First-principles data

Within RPBE, Al4TiC4 (P-3m1) is found to have a mean density of states in a window of roughly ±0.4 eV centred on E_F of 0.148 states/eV per atom.
NbTa2ReTe8 (P3m1) was studied in optB88-vdW (remark: doubtful), where its mean density of states in a window of roughly ±0.4 eV centred on E_F equals 0.720 states/eV per atom.
TaWSe4 (Pmmn, orthorhombic) (-1% uniaxial strain along [001]) was studied in LDA, where its mean density of states in a window of roughly ±0.4 eV centred on E_F equals 0.456 states/eV per atom.
Within MS2, RuMn3O8 (Pm, monoclinic) (+1.6% uniaxial strain along [100]) (remark: not the ground state) is found to have a mean density of states in a window of roughly ±0.4 eV centred on E_F of 0.172 states/eV per atom, a DOS spin polarization near E_F of -2.09 % and a largest local magnetic moment (spin contribution) of 2.711 Bohr magnetons.
Ta2WMoSe8 (Pmm2) (+3.6% biaxial strain in the (010) plane) was studied in PBE+D3(BJ) (remark: doubtful), where its mean density of states in a window of roughly ±0.4 eV centred on E_F equals 0.462 states/eV per atom.
Within PBE, CrMoN2 (P3m1, trigonal) (P3m1 order with 12% unlike pairs) (remark: doubtful) is found to have a mean density of states in a window of roughly ±0.4 eV centred on E_F of 0.593 states/eV per atom.
NiCr2O4 (Fd-3m, cubic) was studied in optB88-vdW, where its mean density of states in a window of roughly ±0.4 eV centred on E_F equals 0.502 states/eV per atom, its DOS spin polarization near E_F equals 98.92 % and its largest local magnetic moment (spin contribution) equals 2.623 Bohr magnetons. Measurements on NiCr2O4 (Fddd) find an ordered moment of 1.83 μB (for Ni, 2 K, neutron powder diffraction).
Hf3Si3P8 (Imm2) was studied in r2SCAN, where its mean density of states in a window of roughly ±0.4 eV centred on E_F equals 0.276 states/eV per atom.
CuMnO2 (P4/mmm, tetragonal) (at 6 GPa) was studied in PBEsol, where its mean density of states in a window of roughly ±0.4 eV centred on E_F equals 0.421 states/eV per atom and its largest local magnetic moment (spin contribution) equals 3.694 Bohr magnetons. As measured, CuMnO2 (triclinic low-temperature crednerite (C-1 setting), P-1) at ambient pressure has an ordered moment of 3.03 μB (for Mn, 4 K, neutron powder diffraction).
Within PBE, Nb2CN (Imma) is found to have a mean density of states in a window of roughly ±0.4 eV centred on E_F of 0.435 states/eV per atom and a ΔE vs. P4/nmm order of -15.54 meV per atom.
CoCu5Sn6 (P-3m1, trigonal) (+1% uniaxial strain along [1-100]) was studied in PBEsol, where its mean density of states in a window of roughly ±0.4 eV centred on E_F equals 0.434 states/eV per atom, its strain energy per atom equals 0.378 meV per atom and its uniaxial normal stress (compression negative) equals 0.729 GPa.
Within PBEsol, MnCo2 (P-3m1, trigonal) is found to have a mean density of states in a window of roughly ±0.4 eV centred on E_F of 1.610 states/eV per atom.
Within PBE, WMoN2 (P3m1) is found to have a mean density of states in a window of roughly ±0.4 eV centred on E_F of 0.397 states/eV per atom.
Ge2SbInTe5 (P3m1) was studied in LDA, where its mean density of states in a window of roughly ±0.4 eV centred on E_F equals 0.283 states/eV per atom.
Pt5Te4 (P21/c, monoclinic) was studied in PBEsol, where its mean density of states in a window of roughly ±0.4 eV centred on E_F equals 0.365 states/eV per atom.
TaMo3Se8 (P-6m2, hexagonal) was studied in GFN1-xTB (tight binding), where its mean density of states in a window of roughly ±0.4 eV centred on E_F equals 0.287 states/eV per atom.
Within rev-vdW-DF2, W3NbS5Se3 (P3m1, trigonal) is found to have a mean density of states in a window of roughly ±0.4 eV centred on E_F of 0.249 states/eV per atom.
Co4B3 (C2/c) (at 2.5 GPa) was studied in r2SCAN, where its mean density of states in a window of roughly ±0.4 eV centred on E_F equals 0.757 states/eV per atom, its DOS spin polarization near E_F equals -52.92 % and its largest local magnetic moment (spin contribution) equals 1.050 Bohr magnetons.
WRu (Fd-3m, cubic) was studied in PBE, where its mean density of states in a window of roughly ±0.4 eV centred on E_F equals 0.820 states/eV per atom and its ΔE vs. R-3m order equals -11.30 meV per atom.
Within PBE, ZrTiV4Si12 (P2, monoclinic) is found to have a mean density of states in a window of roughly ±0.4 eV centred on E_F of 0.367 states/eV per atom.
Al2B4N5As (Cm, monoclinic) was studied in rev-vdW-DF2 (remark: doubtful: the cells may differ in a second way, such as a distortion that only some of them made, so their differences needn't come from the stated change), where its mean density of states in a window of roughly ±0.4 eV centred on E_F equals 0.058 states/eV per atom.
Within PBE, ordered Ta0.5Nb0.5C (Ama2, orthorhombic) is found to have a mean density of states in a window of roughly ±0.4 eV centred on E_F of 0.728 states/eV per atom.
Hf3NbO8 (P-4m2, tetragonal) (+2% biaxial strain in the (001) plane) was studied in PBE (remark: doubtful: the average over energy may be far from the value at the Fermi level itself, and can even change the other way), where its mean density of states in a window of roughly ±0.4 eV centred on E_F equals 0.254 states/eV per atom.
Within SCAN, Si11C (Pm, monoclinic) (+0.5% biaxial strain in the (001) plane) is found to have a mean density of states in a window of roughly ±0.4 eV centred on E_F of 0.041 states/eV per atom.